[optB88-vdW] ZrSn₂S₄Se₂ (P3m1, trigonal), -3% uniaxial deformation along [112̄0]: E(ε) − E(0) = 7.756 meV atom⁻¹, uniaxial stress (tension positive) = -3.453 GPa
[PET-OMat-S (machine-learned potential)] Ta₁₀SiGe (C2/m, monoclinic): mean atomic volume = 17.6 Å³ per atom
[r2SCAN meta-GGA] Ga₂Al₃As₅ (R3m, rhombohedral), at p = 4 GPa: minimum optical phonon frequency ω_min at the Γ point (imaginary modes negative) = 49.55 1/cm, mean clamped-ion dielectric constant = 9.102, static refractive index n(0) averaged over directions = 3.017
[DFT (PBEsol)] Mg2HfTiO6 (R3), +1.5% uniaxial strain along [0001], other dimensions held: minimum optical phonon frequency ω_min at the Γ point (imaginary modes negative) = 183.5 1/cm, mean clamped-ion dielectric constant = 4.721, static refractive index n(0) averaged over directions = 2.173, birefringence (ne − no) = -0.044
[WC] TiCu₇ (Fm3̄m, cubic): N(E) within ~0.2 eV of EF = 0.721 states/eV per atom, spin polarisation near the Fermi level = 53.12 %, maximum local spin moment = 0.474 μB
[rSCAN] IrAl (P3m1, trigonal): E_form = -0.44 eV/atom [expt.: IrAl (Pm-3m): formation enthalpy = -0.9613 eV/atom (powder, direct synthesis calorimetry)]
[HSEsol] Ca₃IrC₄ (C2/m, monoclinic): N(E) within ~0.2 eV of EF = 0.169 states/eV per atom
[DFT-LDA] CuSiAsTe (R3m, rhombohedral) (remark: without LO-TO splitting): maximum zone-center phonon frequency (no LO-TO splitting) = 358 1/cm